Computed values

Task: estimate the DFT (PBEsol) result for orthorhombic TaNbCN [Pmn21, no. 31].
Answer: mean atomic volume 10.7 Å³/atom

Task: estimate the HSE06 hybrid DFT result for orthorhombic strontium lanthanum gold sulfide (SrLaAuS3) [Cmcm, no. 63].
Answer: mean atomic volume 24.7 Å³/atom

Task: estimate the PET-OMat-S (machine-learned potential) result for rhombohedral Ga3AlP2Sb2 [R3m, no. 160].
Answer: mean atomic volume 25.4 Å³/atom

Q: What does DFT (PBEsol) give for α-GeTe (+3.6% [11-20]/[1-100] shear strain)?
A: The lowest zone-centre optic mode frequency (negative when imaginary) is 68.29 cm⁻¹.

In the lab, CaC2 (I4/mmm) shows a highest zone-centre phonon of 1858 cm⁻¹ (Raman).
Q: What does r2SCAN+rVV10 give for tetragonal calcium carbide (CaC2) [P42/mnm, no. 136] (remark: without LO-TO splitting)?
A: The highest Γ-point phonon frequency is 1947 cm⁻¹.

Q: What does r2SCAN meta-GGA give for tetragonal Ba2SeTe [P4/mmm, no. 123]?
A: The density ρ is 4.926 g/cm3, the mean nearest-neighbour distance is 3.435 Å, the unit-cell parameter a is 4.858 Å, the c-axis length is 6.873 Å and the avg. NN distance at the Ba site (6 neighbors) is 3.436 Å.

Task: estimate the mTASK result for ZnZrO3 [R3c].
Answer: computed minimum direct band gap 5.706 eV

Task: estimate the DFT (PBEsol) result for tetragonal barium manganese germanide (BaMnGe) [P4/nmm, no. 129] (at a pressure of 4 GPa).
Answer: lowest zone-centre optic mode frequency (negative when imaginary) 75.74 cm⁻¹

Q: What does HSE06 hybrid DFT give for Hf2CrN [P63/mmc] (remark: not the ground state; doubtful)?
A: The E_form is -0.73 eV/atom.

Q: What does DFT (PBEsol) give for orthorhombic intermetallic TaZr2Mn [Immm, no. 71] (lattice fixed to that of TaNb2Mn)?
A: The density of states within about 0.2 eV of the Fermi energy is 0.954 states/eV per atom and the Fermi-surface average of vF is 3.687 10⁵ m/s.

Q: What does MS-PBEl give for C40 TaSi2 [P6222] (at 10 GPa)?
A: The density of states within about 0.2 eV of the Fermi energy is 0.326 states/eV per atom.

Task: estimate the PBEsol+D3(BJ) result for B5P2AsBi2 [C2].
Answer: mean atomic volume 14.6 Å³/atom

Task: estimate the r2SCAN meta-GGA result for tetragonal GaAsS4 [I-4, no. 82] (lattice fixed to that of AlAsS4) (remark: doubtful: two programs disagree under PBEsol).
Answer: avg. NN distance at the Ga site (4 neighbors) 2.288 Å

Q: What does DFT (PBEsol) give for ZrAuGa [P63/mmc]?
A: The mean atomic volume is 17.7 Å³/atom.

Q: What does HSE06 hybrid DFT give for Ti2NbAu [P4/mmm] (on the lattice of Zr2NbAu)?
A: The computed energy gap is 0.00 eV.

Q: What does r2SCAN meta-GGA give for trigonal indium aluminum nitride (InAl2N3) [P3m1, no. 156] ([0001] axis strained by +2%, remaining dimensions unchanged)?
A: The mean nearest-neighbour distance is 1.937 Å, the minimum first-shell distance around N is 1.875 Å and the maximum first-shell bond length around nitrogen is 2.212 Å.

Q: What does WC give for orthorhombic intermetallic VRh [Pmma, no. 51] (lattice fixed to that of CrRh)?
A: The density of states within about 0.2 eV of the Fermi energy is 1.254 states/eV per atom and the Fermi-surface average of vF is 3.067 10⁵ m/s.

Experiment gives NaAsS2 (P21/c) a band gap of 2.23 eV.
Q: What does HSE06 hybrid DFT give for rhombohedral NaAsS2 [R-3m, no. 166]?
A: The computed minimum direct band gap is 2.312 eV.

Task: estimate the DFT (PBEsol) result for monoclinic potassium scandium bromide (K3ScBr6) [C2/m, no. 12].
Answer: E_form -1.88 eV/atom

Task: estimate the HISS result for hexagonal intermetallic TiNiCuAl [P63mc, no. 186].
Answer: mean atomic volume 13.3 Å³/atom

Task: estimate the optB88-vdW result for tetragonal rubidium strontium magnesium antimonide (Rb2SrMgSb2) [P-4m2, no. 115] (remark: doubtful).
Answer: orientationally averaged effective hole mass (harmonic average) 2.522 m_e

Task: estimate the rev-vdW-DF2 result for orthorhombic scandium indium zinc selenide (ScInZnSe3) [Cmcm, no. 63] ((010) plane strained biaxially by +2%).
Answer: E_strain 4.688 meV per atom and avg. in-plane stress (+ = tension) 1.580 GPa

Task: estimate the rVV10 result for cubic intermetallic HfAg2Zn [Fm-3m, no. 225].
Answer: mean atomic volume 18.1 Å³/atom

Task: estimate the HSE06+D3(BJ) result for SnTi2Te6 [P-31m] (remark: without LO-TO splitting).
Answer: highest Γ-point phonon frequency 280 cm⁻¹

Q: What does DFT (PBEsol) give for trigonal tin cadmium zinc oxide (Sn3CdZn2O6) [P3m1, no. 156]?
A: The E_form is -1.09 eV/atom.

Q: What does HSE06 hybrid DFT give for HfRhNiCu [Pmmm] (-0.8% biaxial strain in the (001) plane)?
A: The computed energy gap is 0.00 eV.

Task: estimate the DFT-LDA result for trigonal W2CrSi2C5 [P3m1, no. 156].
Answer: computed energy gap 0.00 eV

Task: estimate the r2SCAN meta-GGA result for monoclinic magnesium zinc cadmium telluride (MgZnCd2Te4) [Cm, no. 8] ((010) plane strained biaxially by -3%).
Answer: computed minimum direct band gap 1.512 eV

Task: estimate the PET-OMAD-S (machine-learned potential) result for tetragonal In2Ga2BAs5 [I-4m2, no. 119].
Answer: elastic stiffness c44 41.73 GPa, Poisson's ratio (Voigt–Reuss–Hill average) 0.285, Vickers hardness (empirical model) 5.102 GPa, polycrystalline P-wave velocity 4.516 km/s, S-wave velocity of the polycrystalline material 2.475 km/s and Debye temperature from elastic constants 290.1 K

Task: estimate the r2SCAN meta-GGA result for rhombohedral intermetallic Ta2W3Mn [R-3m, no. 166] (remark: without LO-TO splitting).
Answer: highest Γ-point phonon frequency 358 cm⁻¹

Task: estimate the DFT (PBEsol) result for hexagonal tantalum molybdenum nitride (Ta2Mo3N5) [P-6m2, no. 187].
Answer: elastic stiffness c33 760.2 GPa, elastic stiffness c44 156.7 GPa, Poisson's ratio (Voigt–Reuss–Hill average) 0.269, polycrystalline P-wave velocity 7.357 km/s, S-wave velocity of the polycrystalline material 4.135 km/s and Debye temperature from elastic constants 631.5 K

Task: estimate the rev-vdW-DF2 result for orthorhombic BiAuOSe [Cmme, no. 67].
Answer: density of states within about 0.2 eV of the Fermi energy 0.031 states/eV per atom